crystal & symmetry & case & theory & remark & result & experimental value \\
\hline
RbZn4As3 & P4/mmm & neutral As vacancy (4-fold site), 32-atom cell & DFT (PBEsol) & - & average outward relaxation of the first-neighbor shell around the defect -0.194 Å; displacement d_max of the most displaced host atom 0.198 Å & - \\
beta-nickel monosulfide & - & - & MACE-MPA-0 (machine-learned potential) & - & ΔHf -0.36 eV atom⁻¹ & formation enthalpy -82 kJ/mol (millerite, 298.15 K) \\
(0001) C40 niobium disilicide surface & P6222, hexagonal & 8.8 Å thick layer & PET-OMat-S (machine-learned potential) & - & specific surface energy 1.87 J m⁻² & - \\
Ta3Ti2C5 (tantalum titanium carbide) & C2/m, monoclinic & niobium-for-tantalum substitution (site 1 of 2), Nb doping level: 11.1% & DFT (PBE) & - & electronic density of states near the Fermi level (within about 0.4 eV) 0.299 states/eV per atom & - \\
La4BiSb (lanthanum bismuth antimonide) & I4mm, tetragonal & - & SevenNet-0 (machine-learned potential) & - & shear modulus (VRH average) 14.71 GPa; VRH-averaged elastic modulus E 40.35 GPa; C11 63.17 GPa; C12 47.62 GPa; C13 42.93 GPa; C33 78.99 GPa & - \\
(10-10) magnesium telluride surface & P63mc, hexagonal & 11.8 Å thick layer & DFT (PBEsol) & - & average nearest-neighbour interatomic distance 2.727 Å; extent of the slab's atomic coordinates along the surface normal 11.19 Å; shortest interatomic distance 2.629 Å & - \\
4H(b)-tantalum diselenide & - & ultrathin sheet, 4-layer stack & r²SCAN+D3(BJ) & doubtful & work function φ 5.54 eV & - \\
Ag-Cu compound AgCu2 & P-3m1, trigonal & - & r2SCAN meta-GGA & - & lattice constant a 2.712 Å; unit cell dimension c 6.415 Å; ρ 9.550 g/cm³; average nearest-neighbour interatomic distance 2.566 Å; shortest interatomic distance 2.493 Å & - \\
AgTlTe & Pnma & - & r2SCAN meta-GGA & - & lattice constant a 8.782 Å; b lattice parameter 4.912 Å; unit cell dimension c 7.929 Å & a = 8.775, b = 4.867, c = 7.763 Å (diffraction, on the paper's own axes) \\
ScInN2 (scandium indium nitride) & R-3m, rhombohedral & - & DFT (PBEsol) & without LO-TO splitting & highest Γ-point phonon frequency 611 cm-1 & - \\
Co-Pt-Au-Cu compound CoPtAuCu & Pmm2, orthorhombic & (110) facet, 8.9 Å thick layer & DFT (PBEsol) & - & computed band gap 0.00 eV & - \\
rock-salt cadmium(II) sulfide & - & - & r2SCAN meta-GGA & - & lattice constant a 5.463 Å & a = 5.464 Å (powder) \\